{"compound": "ThOS", "space_group": "P4/nmm", "system": "on the r2SCAN structure", "expt.": "band gap = 2.22 eV (single crystal, single-crystal optical absorption)", "method": "HISS", "calculated Eg [eV]": 2.5}
{"compound": "Li2EuGeS4", "space_group": "I-42m", "system": "at the r²SCAN equilibrium geometry", "expt.": "band gap = 2.54 eV", "method": "r2SCANh", "calculated Eg [eV]": 1.4}
{"compound": "Na2CdSnS4", "space_group": "C2", "method": "DFT-HSE06", "calculated Eg [eV]": 3.1}
{"compound": "zircon-type YbVO4", "expt.": "optical gap = 3.79 eV (at an unstated temperature, by optical absorption, on a single crystal)", "method": "RPBE", "calculated Eg [eV]": 0.0}
{"compound": "Cs2Hg3I8", "space_group": "Cm", "system": "using the r2SCAN-rVV10 relaxed structure", "method": "LAK", "calculated Eg [eV]": 2.1}
{"compound": "Dy4GaSbS9", "space_group": "Aea2", "expt.": "band gap = 2.58 eV (orthorhombic)", "method": "LAK", "remark": "4f levels left out", "calculated Eg [eV]": 2.9}
{"compound": "Mn4Nb2O9", "space_group": "P-3c1", "method": "r2SCAN0", "calculated Eg [eV]": 4.8}
{"compound": "SrHI3O9", "space_group": "P21/c", "system": "at the r²SCAN equilibrium geometry", "method": "G0W0@r2SCAN, plus r2SCAN's shift by spin-orbit coupling", "calculated Eg [eV]": 5.3}
{"compound": "B4C", "space_group": "Cm", "system": "at the r²SCAN equilibrium geometry", "expt.": "B4C (icosahedral, R-3m): band gap = 2.0 eV", "method": "r2SCANh", "calculated Eg [eV]": 3.8}
{"compound": "Cs2Hg6S7", "space_group": "P42nm", "expt.": "band gap = 1.63 eV (single crystal, direct, undoped)", "method": "HSEsol", "calculated Eg [eV]": 1.4}
{"compound": "Li2MoO4", "space_group": "R-3", "method": "r2SCAN+rVV10", "calculated Eg [eV]": 4.8}
{"compound": "Cs2CdGe3S8", "space_group": "P212121", "expt.": "band gap = 3.38 eV (orthorhombic)", "method": "rev-vdW-DF2", "calculated Eg [eV]": 2.1}
{"compound": "SrMg3SiN4", "space_group": "I41/a", "expt.": "band gap = 3.9 eV (approximate)", "method": "B3LYP", "calculated Eg [eV]": 4.2}
{"compound": "Ba5(BO3)3F", "space_group": "Pnma", "expt.": "optical gap = 5.3 eV (orthorhombic, Sr5(BO3)3F type, single crystal, 300 K, optical absorption)", "method": "HSE06+D3", "calculated Eg [eV]": 5.8}
{"compound": "K3Cu3Th2S7", "space_group": "Cmcm", "expt.": "optical gap = 2.49 eV (at an unstated temperature, by optical spectroscopy)", "method": "optB86b-vdW", "calculated Eg [eV]": 1.4}
{"compound": "rock-salt BaO", "space_group": "Fm-3m", "expt.": "band gap = 4.2 eV (single crystal)", "method": "DFT-PBE", "calculated Eg [eV]": 2.1}
{"compound": "RbPb2Cl5", "space_group": "P21/c", "system": "using the r2SCAN-rVV10 relaxed structure", "expt.": "band gap = 4.83 eV (monoclinic)", "method": "r2SCAN0", "calculated Eg [eV]": 5.6}
{"compound": "EuCd2P2", "space_group": "P-3m1", "expt.": "band gap = 1.23 eV (4 K, infrared transmission edge)", "method": "revPBE", "calculated Eg [eV]": 0.0}
{"compound": "Na2ZnGe2S6", "space_group": "Cc", "system": "on the r2SCAN structure", "expt.": "band gap = 3.25 eV", "method": "G0W0@r2SCAN", "calculated Eg [eV]": 4.2}
{"compound": "BaAl4Se7", "space_group": "Pc", "method": "DFT-r2SCAN", "calculated Eg [eV]": 3.0}
{"compound": "NaLuS2", "space_group": "R-3m", "method": "DFT-HSE06", "calculated Eg [eV]": 3.3}
{"compound": "α-MgH2", "space_group": "P42/mnm", "method": "PBE0", "calculated Eg [eV]": 5.6}
{"compound": "BaIn2O4", "space_group": "P21/c", "system": "at the r²SCAN equilibrium geometry", "expt.": "band gap = 2.8 eV (monoclinic, powder, diffuse reflectance)", "method": "DFT-HSE06", "calculated Eg [eV]": 2.7}
{"compound": "Ba2BiInS5", "space_group": "Cmc21", "system": "using the r2SCAN-rVV10 relaxed structure", "expt.": "optical gap = 1.55 eV (powder, 298 K, diffuse reflectance)", "method": "HLE17", "calculated Eg [eV]": 2.0}